- Hg2AsI [R3m]: GGA-PBEsol volume 33.4 Å³/atom
- WTi [Cmmm, orthorhombic], (010) surface, 4.5 Å thick: GGA-PBE density of states within about 0.2 eV of the Fermi level 1.659 states/eV per atom
- Bi2Ca [Cmcm, orthorhombic], (001) surface, 4.5 Å thick: GGA-PBEsol work function 3.76 eV
- AlGaIn2O6 [R3, rhombohedral]: AM05 hole mass (harmonic mean over directions) 1.918 m_e, energy of mixing from In3AlO6 and Ga3AlO6 in the R3 structure 6.568 meV/atom
- Sn3SSe5 [Cm, monoclinic], 2D sheet, 1 layer thick: PBE+D3(BJ) (remark: doubtful) mean electron mass 0.33 m_e
- In2Sc2YN5 [R3m, rhombohedral], Ti-for-Y substitution, site fraction 1/4: GGA-PBE calculated widest gap near the Fermi level 1.005 eV, calculated gap between filled and empty levels 0.000 eV
- Ni3Fe [Fm-3m, cubic]: GGA-PBEsol net moment 1.09 μB/atom; vs measured: Ni3Fe (Cu3Au type, Pm-3m): saturation moment per atom = 1.2 μB (ordered, approximate)
- Mo2LiNaO6 [R32, rhombohedral]: GGA-PBEsol energy of formation -2.12 eV/atom
- Ta3NbS8 [C2/m], P substituting for S (site 3 of 4), 12.5% P: PBE+D3(BJ) lattice constant a 23.77 Å, lattice constant b 3.332 Å, lattice constant c 5.784 Å, mean distance from the doped site to its 3 nearest neighbours 2.473 Å, change in volume per atom -0.146 %
- Al3GaIn2N6 [P3m1, trigonal], neutral In antisite on the Al site (site 2 of 3), pure-element reservoirs, 36-atom supercell: PBE+D3(BJ) (remark: doubtful: it includes the strain energy of another functional's geometry) defect formation energy 2.66 eV
- NbAlTe4, 2D sheet: WC calculated band gap 0.00 eV
- VLiF4 [I4_1/a, tetragonal], (110) surface, 5.1 Å thick: GGA-PBEsol net moment 0.33 μB/atom
- In4TeSe2S [P3m1, trigonal], As-for-Se substitution (site 2 of 2), 25% As doping: PBE+D3 calculated gap between filled and empty levels 0.000 eV
- Mo2VS4Se2 [Cm]: PBE+D3(BJ) volume 17.6 Å³/atom
- TiS2 [I4_1/amd, tetragonal], Nb-for-Ti substitution, site fraction 1/8: revPBE calculated gap between filled and empty levels 0.000 eV
- Na2HCl, slab cut parallel to the (11-20) plane, around 7 Å thick, {110} surface in the parent cubic setting, substitutional Br on the outermost Cl sites: GGA-PBEsol height between the outermost atoms 6.611 Å, distance from a replaced site to the nearest atom of the rest of the film 2.922 Å
- NiPdSi2 [Pmn2_1, orthorhombic], neutral missing Si atom (site 2 of 2), calculated in a cell of 32 atoms: vdW-DF density of states within about 0.4 eV of the Fermi level 0.277 states/eV per atom
- ZrHfO4 [P2/c], (001) surface, 5.3 Å film: HSE06@PBE ionization energy 7.11 eV
- Pb2MoZrHf2 [C2/m, monoclinic], neutral Pb antisite on the Hf site, pure-element reservoirs, 36-atom supercell: PET-OMat-S (machine-learned potential) defect formation energy 1.42 eV
- fcc Co, (111) surface, 14.2 Å thick: DFT-LDA calculated band gap 0.00 eV; vs measured: bulk Co (A1, Fm-3m): band gap = 0 eV (metallic, no gap)
- NiCo3Si8 [Pmmm, orthorhombic], neutral missing Co atom (site 2 of 2), calculated in a cell of 24 atoms: GGA-PBE density of states within about 0.4 eV of the Fermi level 0.264 states/eV per atom
- HfZrN2 [C2/m]: GGA-PBE energy of formation -1.76 eV/atom
- PbNa2O2 [P2_12_12_1, orthorhombic], (010) surface, 10.1 Å thick: GGA-PBEsol calculated band gap 2.17 eV
- cubic Na3SbSe4 [I-43m]: MACE-MPA-0 (machine-learned potential) volume 27.3 Å³/atom; vs measured: volume = 26.38 Å³/atom (diffraction)
- Nb2O3Se [P3m1, trigonal]: r2SCAN meta-GGA calculated band gap 0.00 eV
- Si-I, (001) surface, 4.1-Å-thick slab passivated with hydrogen: HSE06 hybrid DFT calculated smallest direct gap 3.417 eV; vs measured: bulk Si (Fd-3m): smallest direct gap = 3.4 eV (298 K, at Γ)
- Zn3MgO4 [P3m1, trigonal]: r2SCAN meta-GGA lattice constant a 3.236 Å, lattice constant c 10.41 Å
- RuCuAl4 [P4/mmm], neutral C interstitial, 24-atom cell, from the pure elements: GGA-PBE (remark: doubtful: it includes the strain energy of another functional's geometry) defect formation energy 1.00 eV
- hcp Cu [P6_3/mmc, hexagonal], neutral native Cu interstitial, calculated in a cell of 36 atoms: GGA-PBE density of states within about 0.4 eV of the Fermi level 0.331 states/eV per atom
- MoNbTe4 [P-6m2, hexagonal], neutral native Mo interstitial, calculated in a cell of 24 atoms: rVV10 (remark: doubtful) density of states within about 0.4 eV of the Fermi level 0.357 states/eV per atom
- AlGa2P2As [Cm, monoclinic], (010) surface, 7.8 Å thick: GGA-PBEsol calculated band gap 1.09 eV
- TiZrBa2O6 [P4mm, tetragonal], N-for-O substitution (next to 1 Ti), site fraction 1/24: GGA-PBE net spin moment of the cell 1 μB, largest spin moment on one atom 0.719 μB